Computed values

Calculations on Al9O3N7 [#160] with r2SCAN yield a magnetic moment of 0.00 μB per atom. With r2SCAN, we obtain for RuSiSe [#14] a volume of 16.4 Å³ per atom. Calculations on Cu2MoO4 [#72] with r2SCAN+U yield a calculated least direct gap of 1.12 eV. Calculations on c-Zr3N4 [I-43d] (carriers: electrons, per-atom: 0.05) with r2SCAN yield a superconducting temperature with 0.05 electrons per atom in r2SCAN of 5.3 K, a superconducting temperature by anisotropic theory with 0.05 electrons per atom in r2SCAN of 5.2 K, an electron-phonon coupling λ with 0.05 electrons per atom in r2SCAN of 0.59 and a logarithmic mean energy of the phonons that couple with 0.05 electrons per atom in r2SCAN of 23.7 meV. With r2SCAN, we obtain for LiPtRhO4 [#74] a bulk modulus of 122 GPa. With r2SCAN+U, we obtain for Ta9VO25 [I-4] a magnetic moment of 0.00 μB per atom. With r2SCAN, we obtain for Zr2CN [#166] a shear modulus of 180 GPa and a Young's modulus of 436 GPa. Calculations on CsNdCuTe3 [#63] with optB86b-vdW yield a formation energy of -0.94 eV per atom. Calculations on Mn4Fe3Co8Ge [#221] with r2SCAN yield a shear modulus of 121 GPa and a Young's modulus of 304 GPa. In experiments on SrCuO2 (Cmcm), the band gap is 1.42 eV (single crystal, 300 K, polarized absorption), the optical gap is 1.42 eV (roughly, for light polarised along the Cu–O chains, at 300 K, by optical absorption and photoreflectance, on a single crystal) and the density is 5.32 g/cm³ (single crystal, X-ray density). With r2SCANh, we obtain for orthorhombic SrCuO2 a calculated least direct gap of 2.69 eV, a calculated band gap with spin-orbit coupling of 2.66 eV, a density of 5.37 g/cm³ and an energy above competing phases of -12 meV/atom. Calculations on MnFe2B4 [Immm] with r2SCAN yield a density of 6.27 g/cm³, an energy above competing phases of 29 meV/atom, a cohesive energy of 5.59 eV/atom and a states at Fermi level of 0.26 per eV per atom. With Meep, on r2SCAN with the gap of HSE06, we obtain for Bi2Se2S [#166] a wire-grid extinction ratio at 365 nm of 48.6 dB and a wire-grid transmittance at 365 nm of 58 %. Calculations on Sr3Eu3Mg2Si4O16 [#13] (temperature: 300) with r2SCAN (remark: without scattering by spins) yield a mean lattice thermal conductivity with one isotope of each element at 300 K by the Boltzmann equation in r2SCAN of 1.34 W/(m K). Calculations on Cu3V2O8 [P21/c] with derived from Berry phases for the Born charges (r2SCAN+U) yield a largest principal Born charge of V of 4.62 e. Calculations on a GaAl3P2S3(101) slab [#4] with r2SCAN (remark: perhaps lowered by a distortion) yield a surface energy of 0.60 J/m². Calculations on VSi2 (vanadium disilicide) [#68] (spin-orbit: if heavy) with linear response in r2SCAN yield an electron-phonon coupling λ of 0.38.